Simulation summary

HSE06 hybrid DFT predicts that Nb6SbAl (space group Pm-3) (on the lattice of Nb6WAl) has a calculated band gap of 0.0 eV.
WC predicts that ZrAg2P2 (space group P-3m1) has a calculated band gap of 0.0 eV.
HSE06 hybrid DFT gives CsBrF2 (space group R-3m) a calculated band gap of 4.9 eV.
rVV10 predicts that AlLuBr5Cl (space group P1) has a calculated band gap of 3.2 eV.
vdW-DF2 gives Ti2Ge (space group P4/nmm) a calculated band gap of 0.0 eV.
r2SCAN+SOC gives Ga (space group R-3m) a calculated band gap of 0.0 eV. Experiment gives Ga (Cmce) a band gap of 0 eV (a metal, no gap).
BEEF-vdW gives WNiO4 (space group P2/c) (remark: not the ground state) a calculated band gap of 0.8 eV. As measured, it has a band gap of 3.0 eV (monoclinic wolframite, powder, 300 K, optical absorption).
HSE12s gives scheelite-type WBaO4 a calculated band gap of 6.4 eV.
rVV10 gives Pt2TiS2Se4 (space group P3m1) ((0001) in-plane biaxial strain of -1.5%, no out-of-plane cell relaxation) a calculated band gap of 0.0 eV.
DFT-LDA predicts that PbNa2K2O4 (space group C2/m) has a calculated band gap of 1.0 eV.
optB86b-vdW gives Ta2SrO6 (space group P-31m) a calculated band gap of 4.3 eV. In experiments on Ta2SrO6 (phase not stated), the band gap is 4.4 eV (powder).
LDA (VWN) gives ordered Al0.4In0.4Ga0.2N (space group R-3m) a calculated band gap of 1.4 eV.